formula, symmetry, system, functional, remark, volume [Å^3/atom], measured
AlGaZn2La, Imm2, biaxially strained by +1% in the (001) plane, DFT-r2SCAN, -, 20, -
GaAl4N4As, I-4m2, -, DFT-r2SCAN, -, 12, -
WC, P63/mmc, -, MS1, -, 10, WC (P-6m2): volume 10.32 Å³/atom (diffraction)
InZn2MnN, P4/mmm, -, DFT-PBEsol, -, 14, -
Au5Ag3Ti4, I4mm, -, MACE-MPA-0 (machine-learned potential), doubtful: it relaxed to a cell whose proportions differ from the given one's by over 8%, 18, -
CuPd3Co4, Immm, -, MACE-MPA-0 (machine-learned potential), -, 13, -
Zr3Ir2PdZnIn2, Amm2, -, DFT-r2SCAN, -, 18, -
Pb6S2SeTe3, Pmmm, -, DFT-PBEsol, -, 30, -